| Compound | Symmetry | System | observed | Method | Remark | Result |
|---|---|---|---|---|---|---|
| orthorhombic TaNbCS | No. 44 | (010)-oriented surface, 9.5 Å film | - | DFT-PBE | - | near-Fermi-level density of states (DOS, window half-width ≈ 0.2 eV) 0.521 states/eV per atom |
| orthorhombic ordered Sn0.5Si0.5O2 | No. 31 | (100)-oriented surface, 7.4 Å film | - | DFT (LDA) | - | CBM depth below vacuum 6.22 eV |
| monoclinic ordered Hf0.125Zr0.875N | No. 12 | Pb_{Zr} defect (site 2 of 4), 1 in 14 | - | DFT-PBE | - | ΔE_sub 6.74 eV |
| open-framework elemental silicon (Si24) | - | - | Si (Fd-3m): volume 20.02 Å³/atom (298 K, diffraction) | SevenNet-l3i5 (machine-learned potential) | - | mean atomic volume 22.0 A^3/atom |
| rhombohedral Mg2CdZnO4 | No. 166 | (11-20)-oriented surface, 6.1 Å film | - | PBE+D3(BJ) | - | CBM depth below vacuum 4.21 eV |
| monoclinic Pt3SSe5 | No. 8 | 2D slab, 1 layer | - | PBE+D3(BJ) | doubtful | valence band maximum below the vacuum level 5.81 eV |
| ordered AlSe0.5S0.5 | - | Br_{S} defect in a sheet, 1 in 8 | - | DFT-PBEsol | - | lattice parameter a 3.654 Å; b-axis length 6.265 Å; out-of-plane distance between the outermost atoms 5.077 Å; average nearest-neighbor distance at the 3-coordinate dopant site 2.621 Å; ΔA_atom/A_atom 0.506 % |
| orthorhombic CsFeS2 | No. 44 | neutral V_{Fe} defect, 32-atom cell | - | r2SCAN+rVV10 | - | total spin moment ms of the cell 2 μ_B; highest spin magnetic moment among all atomic sites 3.269 μ_B |
| BiSbTe3 | - | 2D slab | - | HSEsol | - | theoretical largest eigenvalue gap in the neighborhood of the Fermi level 1.121 eV; theoretical HOMO-LUMO gap 1.121 eV |
| In2AlGa3N6 | Cm | - | - | DFT-PBE | - | average bond length from Al to its 4 closest atoms 1.938 Å; average bond length from Ga to its 4 closest atoms 1.985 Å |
| trigonal IrCo2 | No. 164 | (11-20)-oriented surface, 6.6 Å film | - | DFT-r2SCAN | - | work function 4.58 eV |
| zinc-blende GaAs | F-43m | neutral As-on-Ga antisite, 54-atom cell | - | MS2 | doubtful | total spin moment ms of the cell 0.250 μ_B; highest spin magnetic moment among all atomic sites 0.021 μ_B |
| trigonal Cd2PI | No. 156 | (11-20)-oriented surface, 6.5 Å film | - | DFT-PBEsol | - | valence band maximum below the vacuum level 5.41 eV |
| HfMoP2 | Imm2 | (010) surface, 5.1 Å film | - | PET-OMat-S (machine-learned potential) | - | γ_surf 2.13 J m-2 |
| tetragonal Na2Au | No. 140 | - | - | DFT-PBE | - | near-Fermi-level density of states (DOS, window half-width ≈ 0.4 eV) 0.292 states/eV per atom |
| W2S3Se | P3m1 | neutral H interstitial, 24-atom cell, from the pure elements | - | PBE+rVV10L | doubtful: it includes the strain energy of another functional's geometry | defect formation energy 1.39 eV |
| α-elemental tin | No. 227 | B_{Sn} defect, 1 in 32 | - | DFT-PBEsol | doubtful | ΔE_sub 1.36 eV |
| orthorhombic GaAlPSb | No. 25 | neutral Cu_{i} defect, 32-atom cell, from the pure elements | - | PET-OMat-S (machine-learned potential) | - | defect formation energy 1.21 eV |
| monoclinic ordered Sn0.5Ge0.5S2 | No. 10 | 2D slab, 1 layer | - | PBE+D3(BJ) | - | energy of cleavage 0.33 J m-2 |
| rock-salt lead(II) selenide | No. 225 | (001)-oriented surface, 15.4 Å film | - | SCAN | - | valence band maximum below the vacuum level 4.63 eV |
| InAl2P3 | P3m1 | neutral In interstitial, 24-atom cell, from the pure elements | - | PET-OMat-S+D3(BJ) (machine-learned potential) | - | defect formation energy 3.92 eV |
| monoclinic ordered PtSi0.25Ge0.75 | No. 6 | Ag_{Pt} defect (site 3 of 4), 6.25% Ag | - | DFT-r2SCAN | - | near-Fermi-level density of states (DOS, window half-width ≈ 0.4 eV) 0.277 states/eV per atom |
| trigonal GeSi5 | No. 156 | (11-20)-oriented surface, 5.9 Å film, hydrogen-capped | - | WC | - | valence band maximum below the vacuum level 4.77 eV |
| beta-gallium monosulfide | - | 2D slab, 2 layers | bulk GaS (P63/mmc): smallest direct gap 2.92 eV (modulated reflectance at room temperature) | HSE06@PBE | - | theoretical direct band gap 3.137 eV |
| monoclinic In3Al2GaSb6 | No. 5 | - | - | PET-OMAD-S (machine-learned potential) | - | polycrystalline shear modulus in the Voigt-Reuss-Hill approximation 23.47 GPa; E_Hill 59.93 GPa; highest zone-center phonon frequency of the computed cell 294.2 1/cm; ΔE_mix vs. P-4m2 InGaSb2 and P-4m2 InAlSb2 0.651 meV atom⁻¹; νH 0.277; theoretical Vickers hardness (Hv, empirical model) 3.543 GPa |
| orthorhombic NbWO4 | No. 65 | (100)-oriented surface, 14.0 Å film | - | DFT-r2SCAN | - | work function 4.88 eV |
| monoclinic Au3CuSn4 | No. 12 | (100)-oriented surface, 10.8 Å film | - | DFT-PBEsol | - | work function 4.60 eV |
| LiNbO3-type lithium metatantalate | - | - | volume 10.57 Å³/atom (293 K, diffraction) | DFT-r2SCAN | - | mean atomic volume 10.5 A^3/atom |
| orthorhombic Au3Cu3Sn2 | No. 38 | neutral Au_{Cu} defect (11-fold site), 32-atom cell | - | DFT-r2SCAN | - | near-Fermi-level density of states (DOS, window half-width ≈ 0.4 eV) 0.273 states/eV per atom |
| rhombohedral Zn2SnGeO6 | No. 146 | - | - | DFT-PBE | - | bulk modulus K 142 GPa |
| 2H-copper(I) gallium oxide | - | - | CuGaO2 (delafossite): optical gap 3.6 eV (direct absorption edge) | DFT-PBEsol | - | theoretical band gap 0.95 eV |
| orthorhombic Fe2Co3Ni3 | No. 47 | Pt_{Co} defect (next to 2 Co, 4 Fe and 6 Ni), 8.33% Pt | - | DFT-PBEsol | - | spin polarisation near the Fermi level -43.46 %; total spin moment ms of the cell 46.64 μ_B; highest spin magnetic moment among all atomic sites 2.717 μ_B |